{"formula": "4H-SnS2", "sg": "P63mc", "case": "at 1.5 GPa", "xc": "DFT-LDA", "mean atomic volume [Å3/atom]": 21}
{"formula": "Ti₂Te₃", "sg": "#166", "xc": "rev-vdW-DF2", "mean atomic volume [Å3/atom]": 25}
{"formula": "Ti₃Rh", "sg": "#221", "xc": "HSE12", "mean atomic volume [Å3/atom]": 16}
{"formula": "rock-salt BaTe", "sg": "Fm-3m", "xc": "SCAN+rVV10", "mean atomic volume [Å3/atom]": 43, "measured": "volume 42.62 Å³/atom (diffraction)"}
{"formula": "NbVPt₈", "sg": "#65", "xc": "HSE06 hybrid DFT", "mean atomic volume [Å3/atom]": 15}
{"formula": "LaWN3", "sg": "Pmc21", "xc": "DFT (PBEsol)", "mean atomic volume [Å3/atom]": 13}
{"formula": "K₂AuP", "sg": "#63", "xc": "DFT-LDA", "mean atomic volume [Å3/atom]": 26, "measured": "volume 27.90 Å³/atom (diffraction)"}
{"formula": "BaV₂O₆", "sg": "#12", "xc": "DFT (PBEsol)", "mean atomic volume [Å3/atom]": 18}